Calculated properties

We ran DFT-r2SCAN on MgHg4STe4 in I-4m2 (+1.5% biaxial strain in the (001) plane, other dimensions held) (remark: without LO-TO splitting) and found that its ω_max(Γ) is 257 1/cm.

We ran DFT-HSE06 on Co2NbSi2 in I4/mmm and found that its bulk modulus is 232 GPa.

When GeSi2 in I41/amd (at 1 GPa) is calculated with DFT-r2SCAN (remark: without LO-TO splitting), the ω_max(Γ) is 496 1/cm.

When Ni₂Ge in P6₃/mmc, hexagonal (-2% biaxial strain in the (0001) plane) is calculated with DFT-r2SCAN (remark: without LO-TO splitting), the ω_max(Γ) is 330 1/cm.

When Ba3SrNb2O9 in P-3m1 (-1.5% biaxial strain in the (10-10) plane) is calculated with DFT-PBEsol, the cell volume per atom is 15.2 Å3/atom. In the lab, unstrained Ba3SrNb2O9 (P63/mmc) shows a volume of 16.33 Å³/atom (diffraction).

We ran HSE06+D3 on Li2ZrCl6 in R-3 (remark: without LO-TO splitting) and found that its ω_max(Γ) is 352 1/cm.

When NaLiSrBr₄ in Cm, monoclinic is calculated with DFT-r2SCAN, the computed VBM–CBM gap is 4.94 eV.

When MgYIr₂Ga₂ in P3̄m1, trigonal is calculated with MACE-MPA-0 (machine-learned potential), the VRH shear modulus G is 38.66 GPa, the Hill-averaged Young's modulus is 102.3 GPa, the C11 is 190.4 GPa, the C12 is 106.2 GPa, the C13 is 58.96 GPa and the C33 is 103.3 GPa.